| Formula | Symmetry | System | experimental value | Functional | Atomic volume [Å^3/atom] |
|---|---|---|---|---|---|
| As2TeSeBr2 | Cm | - | - | rVV10 | 28.5 |
| CdAlSbTe | R3m | - | - | r2SCAN | 32.0 |
| In4AlP4Sb | Imm2 | under biaxial strain of -1.5% in the (001) plane | - | LAK | 26.8 |
| C4H8N10O8 | P-1 | under biaxial strain of +3% in the (001) plane | unstrained C4H8N10O8 (P-1): volume = 9.79 Å³/atom (296 K, diffraction) | PET-OMAD-S+D3(BJ) (machine-learned potential) | 9.8 |
| WCu4 | R-3m | - | - | HSE06 | 13.0 |
| CsCrTe2 | R3m | - | - | PBEsol | 31.1 |
| Zr2PdS6 | P-1 | - | - | HSE06+D3 | 21.1 |
| NaYCo4O8 | F-43m | -1% biaxial strain in the (001) plane | - | PBEsol | 10.3 |
| Bi3S3O2 | I4/mmm | - | volume = 20.31 Å³/atom (diffraction) | SevenNet-0+D3(BJ) (machine-learned potential) | 20.5 |
| Ba5TaSb3O15 | P3m1 | - | - | PBEsol | 14.2 |
| AgCu2TiSe4 | I-42m | - | - | SevenNet-l3i5 (machine-learned potential) | 23.7 |
| Cd3ZnS4 | R-3m | - | - | PBEsol | 18.7 |
| rocksalt InP | - | uniaxial strain ∥ [110]: +0.8% | unstrained InP (F-43m): volume = 25.27 Å³/atom (diffraction) | r2SCAN | 20.8 |
| Cs2CaMn2Te4 | C2/m | +1.6% biaxial strain in the (010) plane | - | r2SCAN | 38.2 |
| MoCl3 | Pm-3m | - | MoCl3 (C2/c): volume = 22.32 Å³/atom (diffraction) | LDA | 25.5 |
| La3NbO7 | Cmcm | - | volume = 15.01 Å³/atom (diffraction) | SevenNet-l3i5 (machine-learned potential) | 15.3 |